GGA-PBEsol run on In4AsN3 (space group P-43m) finished: longitudinal wave velocity of the polycrystalline aggregate = 4.817 km/s, S-wave velocity of the polycrystalline material = 2.357 km/s, Debye characteristic temperature from elastic data = 299.6 K
GGA-PBEsol run on 3R-CaSi2, +2.4% strain along the [11-20] axis, no transverse cell relaxation (remark: doubtful: the k-mesh, or the interpolation on it, may be too coarse) finished: electron-phonon mass enhancement parameter λ = 0.174
GGA-PBEsol run on VWC2 (space group P-3m1) finished: C13 = 258.5 GPa, C33 = 695.6 GPa, C44 = 268.4 GPa, orientationally averaged unscreened plasma frequency = 5.029 eV, Drude ħω_p (ab-plane component) = 5.047 eV, free-carrier plasma energy in the c direction = 4.991 eV
PBEsol+D3(BJ) run on Al3NP2 (space group P3m1), (11-20) in-plane biaxial strain of -1.6% finished: cell volume per atom = 16.3 Å^3/atom
GGA-PBEsol run on MgGeN2 (space group P3m1), +1.6% biaxial strain in the (0001) plane finished: energy difference ΔE with respect to the unstrained lattice = 5.614 meV per atom, mean in-plane normal stress in the tension-positive convention = 4.691 GPa
CHGNet 0.3.0 (machine-learned potential) run on MgO (space group Fm-3m) finished: cell volume per atom = 9.6 Å^3/atom [measured: volume = 9.34 Å³/atom (diffraction)]
r2SCAN+SOC run on Ag2TaTi (space group P-6m2), at the lattice parameters of TiTaCu2 finished: N(E) within ~0.2 eV of E_F = 0.905 states/eV per atom
r²SCAN run on Re2Ta (space group P-3m1) finished: cell volume per atom = 15.7 Å^3/atom
GGA-PBEsol run on gamma-MoC (space group P-6m2), at 5 GPa finished: unit-cell edge length a = 2.877 Å, lattice parameter c = 2.796 Å, density = 8.944 g cm⁻³, average nearest-neighbor distance ⟨d_NN⟩ = 2.171 Å, shortest C–neighbor distance in the first coordination shell = 2.171 Å, maximum distance from C to its first-shell neighbors = 2.171 Å [measured: MoC (WC type, P-6m2) at ambient pressure: density = 8.774 g/cm³ (298 K, theoretical, from lattice constants); MoC (simple hexagonal, P-6m2) at ambient pressure: a = 2.9, c = 2.81 Å]
LDA run on cubic SrCl2, ε_biax = +3% in the (001) plane, all other strains zero finished: lowest zone-center optical phonon frequency (negative if imaginary) = 138.5 cm⁻¹
GGA-PBE run on c-BN, ε_biax = +1% in the (111) plane, all other strains zero finished: calculated energy gap = 4.49 eV [measured: unstrained BN (zincblende, F-43m): band gap = 6.4 eV (300 K, indirect)]
LDA run on NaN3 (space group R-3m), +2% uniaxial strain along [0001] finished: harmonic mean of the directional hole effective masses = 2.022 m_e, energy difference ΔE with respect to the unstrained lattice = 1.530 meV per atom, stress along the uniaxial loading direction (positive for tension) = 1.939 GPa
MACE-MPA-0 (machine-learned potential) run on AlNiRuMo (space group P4mm) finished: lowest zone-center optical phonon frequency (negative if imaginary) = 110.0 cm⁻¹
GGA-PBEsol run on rock-salt BaO (space group Fm-3m), under 3 GPa pressure (remark: doubtful; without LO-TO splitting) finished: highest optical phonon frequency at Γ = 101 cm⁻¹ [measured: BaO (Fm-3m) at ambient pressure: highest zone-centre phonon = 146 cm⁻¹ (infrared TO mode)]
GGA-PBEsol run on cubic perovskite MgRbF3 finished: unit-cell edge length a = 4.063 Å, density = 4.129 g cm⁻³, average nearest-neighbor distance ⟨d_NN⟩ = 2.200 Å
SevenNet-l3i5 (machine-learned potential) run on ZrPtGe (space group F-43m), -1% uniaxial strain along [110] (remark: without LO-TO splitting) finished: highest optical phonon frequency at Γ = 190 cm⁻¹